{"compound": "Ho2Fe5SiC2", "space_group": "P4/mbm, tetragonal", "method": "PBE", "cell length a [Å]": 8.915, "cell parameter along the c axis [Å]": 2.887}
{"compound": "MnCoP", "space_group": "Pnma, orthorhombic", "system": "under biaxial strain of -1.5% in the (001) plane", "measured": "MnCoP (Pnma): a = 5.96, b = 3.49, c = 6.717 Å (diffraction, on the paper's own axes)", "method": "PBE", "cell length a [Å]": 5.791, "unit cell dimension b [Å]": 3.396, "cell parameter along the c axis [Å]": 6.743, "mass density [g cm⁻³]": 7.255, "average nearest-neighbor distance ⟨d_NN⟩ [Å]": 2.261, "shortest bond length from P to its first coordination sphere [Å]": 2.187}
{"compound": "Ta3W2Cr3N4", "space_group": "P4mm, tetragonal", "system": "under biaxial strain of -1.2% in the (001) plane", "method": "PBE", "cell length a [Å]": 2.990, "cell parameter along the c axis [Å]": 15.14, "mass density [g cm⁻³]": 13.78, "average nearest-neighbor distance ⟨d_NN⟩ [Å]": 2.114, "shortest bond length from Ta to its first coordination sphere [Å]": 2.141, "maximum first-shell bond length around tantalum [Å]": 2.335}
{"compound": "Ga4TeSe2S", "space_group": "P3m1, trigonal", "system": "under biaxial strain of -1.5% in the (0001) plane", "method": "PBE+D3(BJ)", "cell length a [Å]": 3.762, "cell parameter along the c axis [Å]": 16.03, "mass density [g cm⁻³]": 5.043, "average nearest-neighbor distance ⟨d_NN⟩ [Å]": 2.463, "shortest bond length from Te to its first coordination sphere [Å]": 2.600, "maximum first-shell bond length around tellurium [Å]": 2.600}
{"compound": "GdPt2Si", "space_group": "Pnma, orthorhombic", "method": "PBE+U", "cell length a [Å]": 7.422, "unit cell dimension b [Å]": 6.976, "cell parameter along the c axis [Å]": 5.584}
{"compound": "PtCu3Sn4", "space_group": "P2/m, monoclinic", "method": "PBE", "cell length a [Å]": 5.219, "unit cell dimension b [Å]": 4.218, "cell parameter along the c axis [Å]": 7.191, "mass density [g cm⁻³]": 9.025, "average nearest-neighbor distance ⟨d_NN⟩ [Å]": 2.664, "interaxial angle β in the conventional cell [°]": 90.12}
{"compound": "W2AlN", "space_group": "P63/mmc, hexagonal", "system": "under biaxial strain of -1% in the (11-20) plane", "method": "PBE", "cell length a [Å]": 2.823, "cell parameter along the c axis [Å]": 14.74, "mass density [g cm⁻³]": 13.20, "average nearest-neighbor distance ⟨d_NN⟩ [Å]": 2.321, "shortest bond length from Al to its first coordination sphere [Å]": 2.760, "maximum first-shell bond length around aluminum [Å]": 2.869}
{"compound": "LaMnAs", "space_group": "Amm2, orthorhombic", "method": "PBE", "cell length a [Å]": 4.211, "unit cell dimension b [Å]": 4.299, "cell parameter along the c axis [Å]": 7.522}
{"compound": "ordered Ge0.125Si0.875", "space_group": "C2/m, monoclinic", "system": "under biaxial strain of +1.5% in the (010) plane", "method": "r2SCAN", "cell length a [Å]": 25.70, "unit cell dimension b [Å]": 3.841, "cell parameter along the c axis [Å]": 6.795, "mass density [g cm⁻³]": 2.676, "average nearest-neighbor distance ⟨d_NN⟩ [Å]": 2.374, "shortest bond length from Ge to its first coordination sphere [Å]": 2.396}
{"compound": "Cs2Ni2Si2O7", "space_group": "P-31m, trigonal", "method": "PBE+U", "cell length a [Å]": 5.366, "cell parameter along the c axis [Å]": 6.788}
{"compound": "HfTaSe4", "system": "freestanding sheet", "method": "PBEsol", "cell length a [Å]": 3.556, "unit cell dimension b [Å]": 6.184, "average nearest-neighbor distance ⟨d_NN⟩ [Å]": 2.602, "distance between the outermost atomic planes [Å]": 3.253}
{"compound": "Mo5Ge3", "space_group": "I4/mcm, tetragonal", "system": "under biaxial strain of +0.8% in the (001) plane", "measured": "unstrained Mo5Ge3 (W5Si3 type, I4/mcm): a = 9.837, c = 4.973 Å", "method": "PBE", "cell length a [Å]": 9.971, "cell parameter along the c axis [Å]": 4.964, "mass density [g cm⁻³]": 9.390, "average nearest-neighbor distance ⟨d_NN⟩ [Å]": 2.581, "shortest bond length from Ge to its first coordination sphere [Å]": 2.482, "maximum first-shell bond length around germanium [Å]": 2.828}
{"compound": "SrRu2PbO6", "space_group": "P4/mmm", "system": "at 2 GPa", "method": "r2SCAN", "cell length a [Å]": 3.934, "cell parameter along the c axis [Å]": 7.824, "mass density [g cm⁻³]": 8.130, "average nearest-neighbor distance ⟨d_NN⟩ [Å]": 2.122, "mean distance between the ruthenium site and the 6 closest atoms [Å]": 1.963}
{"compound": "Sc2GaAlO6", "space_group": "P-6m2, hexagonal", "system": "under biaxial strain of -1.2% in the (0001) plane", "method": "PBEsol", "cell length a [Å]": 3.215, "cell parameter along the c axis [Å]": 11.74, "mass density [g cm⁻³]": 4.464, "average nearest-neighbor distance ⟨d_NN⟩ [Å]": 1.935, "shortest bond length from O to its first coordination sphere [Å]": 1.856, "maximum first-shell bond length around oxygen [Å]": 2.115}
{"compound": "LaRh3", "space_group": "R-3m", "system": "at 3 GPa", "measured": "LaRh3 (PuNi3 type, high-temperature form, R-3m) at ambient pressure: a = 5.326, c = 26.46 Å (X-ray diffraction)", "method": "PBEsol", "cell length a [Å]": 5.244, "cell parameter along the c axis [Å]": 26.15, "mass density [g cm⁻³]": 10.74, "average nearest-neighbor distance ⟨d_NN⟩ [Å]": 2.713, "shortest bond length from La to its first coordination sphere [Å]": 3.028, "maximum first-shell bond length around lanthanum [Å]": 3.638}
{"compound": "HfTa3", "space_group": "Cmmm, orthorhombic", "system": "ε_[001] = +1.5%, uniaxial", "method": "PBEsol", "cell length a [Å]": 3.273, "unit cell dimension b [Å]": 4.722, "cell parameter along the c axis [Å]": 9.607, "mass density [g cm⁻³]": 16.14, "average nearest-neighbor distance ⟨d_NN⟩ [Å]": 2.833, "shortest bond length from Ta to its first coordination sphere [Å]": 2.820}
{"compound": "Sr3LaCr2O8", "space_group": "Amm2, orthorhombic", "method": "PBE+U", "cell length a [Å]": 5.457, "unit cell dimension b [Å]": 5.480, "cell parameter along the c axis [Å]": 12.68}
{"compound": "monoclinic Li2CO3", "system": "under biaxial strain of +0.8% in the (001) plane", "measured": "Li2CO3 (C2/c): a = 8.361, b = 4.977, c = 6.196 Å (298 K, neutron powder diffraction, on the paper's own axes); unstrained Li2CO3 (monoclinic, C2/c): density = 2.111 g/cm³", "method": "PBEsol", "cell length a [Å]": 8.420, "unit cell dimension b [Å]": 5.030, "cell parameter along the c axis [Å]": 6.115, "mass density [g cm⁻³]": 2.103, "average nearest-neighbor distance ⟨d_NN⟩ [Å]": 1.496, "shortest bond length from O to its first coordination sphere [Å]": 1.282}
{"compound": "TaRe2S5Se", "system": "sheet, -1.2% uniaxial strain in its plane, at right angles to a shortest lattice vector", "method": "PBE", "cell length a [Å]": 3.235, "unit cell dimension b [Å]": 16.79, "average nearest-neighbor distance ⟨d_NN⟩ [Å]": 2.413, "distance between the outermost atomic planes [Å]": 3.286, "shortest bond length from Se to its first coordination sphere [Å]": 2.539, "maximum first-shell bond length around selenium [Å]": 2.542}
{"compound": "AlInGa2Sb4", "space_group": "Pm, monoclinic", "system": "under biaxial strain of +0.8% in the (001) plane", "method": "PBE", "cell length a [Å]": 6.365, "unit cell dimension b [Å]": 4.505}
{"compound": "CoFe", "space_group": "R-3m, rhombohedral", "measured": "CoFe (phase not stated): density = 8.3 g/cm³ (Permendur, nominal 50% Co)", "method": "PBEsol", "cell length a [Å]": 2.479, "cell parameter along the c axis [Å]": 12.10, "mass density [g cm⁻³]": 8.884, "average nearest-neighbor distance ⟨d_NN⟩ [Å]": 2.472}
{"compound": "GaAlN2", "space_group": "Cm", "system": "+2.4% biaxial strain in the (001) plane", "method": "PBE", "cell length a [Å]": 11.93, "unit cell dimension b [Å]": 3.249, "cell parameter along the c axis [Å]": 7.412, "mass density [g cm⁻³]": 4.486, "average nearest-neighbor distance ⟨d_NN⟩ [Å]": 1.937, "shortest bond length from N to its first coordination sphere [Å]": 1.906}
{"compound": "ordered Zr0.5Ti0.5O2", "space_group": "P-4m2, tetragonal", "system": "pressurized to 10 GPa", "measured": "Zr0.5Ti0.5O2 (orthorhombic, Pbcn) at ambient pressure: density = 5.15 g/cm³ (theoretical density from unit cell)", "method": "PBEsol", "cell length a [Å]": 3.441, "cell parameter along the c axis [Å]": 5.020, "mass density [g cm⁻³]": 5.673, "average nearest-neighbor distance ⟨d_NN⟩ [Å]": 1.979, "shortest bond length from O to its first coordination sphere [Å]": 1.949, "maximum first-shell bond length around oxygen [Å]": 2.008}
{"compound": "Y2O3", "space_group": "P-421c, tetragonal", "system": "under biaxial strain of +0.8% in the (110) plane", "measured": "unstrained Y2O3 (bixbyite, Ia-3): density = 5.06 g/cm³ (single crystal)", "method": "r2SCAN", "cell length a [Å]": 7.778, "cell parameter along the c axis [Å]": 5.952, "mass density [g cm⁻³]": 4.166, "average nearest-neighbor distance ⟨d_NN⟩ [Å]": 2.168, "shortest bond length from Y to its first coordination sphere [Å]": 2.157, "maximum first-shell bond length around yttrium [Å]": 2.342}
{"compound": "hexagonal GeSb4Te7", "space_group": "P-3m1", "system": "+1% biaxial strain in the (0001) plane", "measured": "unstrained GeSb4Te7 (hexagonal, P-3m1): a = 4.21, c = 23.65 Å; unstrained GeSb4Te7 (trigonal, P-3m1): density = 6.503 g/cm³ (calculated from lattice parameters)", "method": "rVV10", "cell length a [Å]": 4.421, "cell parameter along the c axis [Å]": 23.69, "mass density [g cm⁻³]": 6.016, "average nearest-neighbor distance ⟨d_NN⟩ [Å]": 3.084, "shortest bond length from Ge to its first coordination sphere [Å]": 3.070, "maximum first-shell bond length around germanium [Å]": 3.070}
{"compound": "ordered In0.25Ga0.75Te", "space_group": "P3m1, trigonal", "system": "under biaxial strain of -1% in the (0001) plane", "method": "PBE+D3(BJ)", "cell length a [Å]": 4.083, "cell parameter along the c axis [Å]": 17.00, "mass density [g cm⁻³]": 5.645, "average nearest-neighbor distance ⟨d_NN⟩ [Å]": 2.620, "shortest bond length from Ga to its first coordination sphere [Å]": 2.448, "maximum first-shell bond length around gallium [Å]": 2.686}
{"compound": "Fe5Ni2", "space_group": "C2/m, monoclinic", "system": "under biaxial strain of +1.2% in the (001) plane", "method": "PBE", "cell length a [Å]": 16.98, "unit cell dimension b [Å]": 3.983, "cell parameter along the c axis [Å]": 2.458, "mass density [g cm⁻³]": 8.032, "average nearest-neighbor distance ⟨d_NN⟩ [Å]": 2.455, "shortest bond length from Fe to its first coordination sphere [Å]": 2.448}
{"compound": "TaMoSe4", "system": "freestanding sheet, uniaxial strain of +2% in the sheet plane, transverse to the shortest primitive vector", "method": "r2SCAN", "cell length a [Å]": 3.391, "unit cell dimension b [Å]": 6.029, "average nearest-neighbor distance ⟨d_NN⟩ [Å]": 2.563, "distance between the outermost atomic planes [Å]": 3.308, "shortest bond length from Se to its first coordination sphere [Å]": 2.553, "maximum first-shell bond length around selenium [Å]": 2.609}
{"compound": "MgLaCrO4", "space_group": "P4/nmm", "method": "PBE+U", "cell length a [Å]": 4.071, "cell parameter along the c axis [Å]": 10.27}
{"compound": "IrSn2", "space_group": "Fm-3m, cubic", "system": "pressurized to 1 GPa", "measured": "IrSn2 (fluorite, Fm-3m) at ambient pressure: a = 6.34 Å (298 K)", "method": "PBEsol", "cell length a [Å]": 6.322, "mass density [g cm⁻³]": 11.30, "average nearest-neighbor distance ⟨d_NN⟩ [Å]": 2.737, "shortest bond length from Ir to its first coordination sphere [Å]": 2.737, "maximum first-shell bond length around iridium [Å]": 2.737, "volumetric strain [%]": -0.746}
{"compound": "Co2Ni2GeSi3", "space_group": "Pm, monoclinic", "method": "PBE", "cell length a [Å]": 5.256, "unit cell dimension b [Å]": 3.213, "cell parameter along the c axis [Å]": 5.846, "mass density [g cm⁻³]": 6.596, "average nearest-neighbor distance ⟨d_NN⟩ [Å]": 2.288, "interaxial angle β in the conventional cell [°]": 90.06}
{"compound": "NaLiCu2O4", "space_group": "P-1, triclinic", "system": "under biaxial strain of +1% in the (010) plane", "method": "PBE", "cell length a [Å]": 3.475, "unit cell dimension b [Å]": 5.140, "cell parameter along the c axis [Å]": 5.300, "mass density [g cm⁻³]": 4.108, "average nearest-neighbor distance ⟨d_NN⟩ [Å]": 1.952, "shortest bond length from Li to its first coordination sphere [Å]": 2.146}